| Formula | Space group | System | Method | Remark | Result | measured |
|---|---|---|---|---|---|---|
| ordered Ga0.75Al0.25Sb0.25As0.75 | P3m1 | - | GFN1-xTB (tight binding) | - | lowest Γ-point phonon frequency excluding acoustic modes (imaginary reported as negative) 27.30 cm-1 | - |
| ordered CdSe0.8Te0.2 | Immm | - | r2SCAN meta-GGA | - | volume per atom 24.1 Å3/atom | - |
| Ru3Mn | Pmmn | - | r2SCAN meta-GGA | - | electronic density of states near the Fermi level (within about 0.2 eV) 0.878 states/eV per atom | - |
| Bi2Ca5OSe | P4/mmm | - | MACE-MPA-0 (machine-learned potential) | - | formation enthalpy -1.62 eV atom⁻¹ | - |
| ZnSnO3 (zinc metastannate) | Amm2 | - | SOGGA | - | computed electronic band gap 0.30 eV | ZnSnO3 (R-3): band gap 3.7 eV (powder, optical absorption) |
| GaMgPt4Y2 | P-3m1 | - | OFR2 | - | volume per atom 18.6 Å3/atom | - |
| Hf2O3 (hafnium sesquioxide) | C2/m | +1.5% [010] uniaxial strain | HSE06 hybrid DFT | - | electronic density of states near the Fermi level (within about 0.2 eV) 0.282 states/eV per atom | - |
| PtMnSe3S | Pm | up-up-down magnetic order | HSE06 hybrid DFT | - | net magnetization 0.18 μB per atom | - |
| NaSrSb | P63/mmc | +1% uniaxial strain along [1-100] | DFT-LDA | - | volume per atom 30.0 Å3/atom | - |
| SnCdSSe | P63mc | - | HSE06 hybrid DFT | - | computed direct band gap 0.925 eV; median optical transition energy 4.308 eV | - |
| NiNa3O2 | P42/mnm | AFM, alternating (001) planes | r2SCAN meta-GGA | doubtful: it includes the strain energy of another functional's geometry | E − E(FM start) 4.05 meV per Ni atom | - |
| ordered Ba2CaSn0.5Ge0.5Te4 | C2/m | sheared by +4.5% between the [001] and [010] axes | DFT (PBEsol) | - | computed direct band gap 1.476 eV | - |
| GaHf4O8 | F-43m | -1% (001) biaxial strain | DFT (PBEsol) | - | electronic density of states near the Fermi level (within about 0.4 eV) 0.223 states/eV per atom; E_strained − E_unstrained 1.118 meV/atom; average in-plane stress (tensile positive) -1.147 GPa | - |
| GaHg2CuTe4 | I-4 | - | HSE06 hybrid DFT | - | volume per atom 31.2 Å3/atom | - |
| C18H8N4O2 | P21/c | pressurized to 2 GPa | MACE-MPA-0+D3(BJ) (machine-learned potential) | - | lowest Γ-point phonon frequency excluding acoustic modes (imaginary reported as negative) 37.42 cm-1 | - |
| Pt2CoSc3 | P4/mmm | +0.75% (001) biaxial strain | SCAN | - | electronic density of states near the Fermi level (within about 0.2 eV) 0.378 states/eV per atom | - |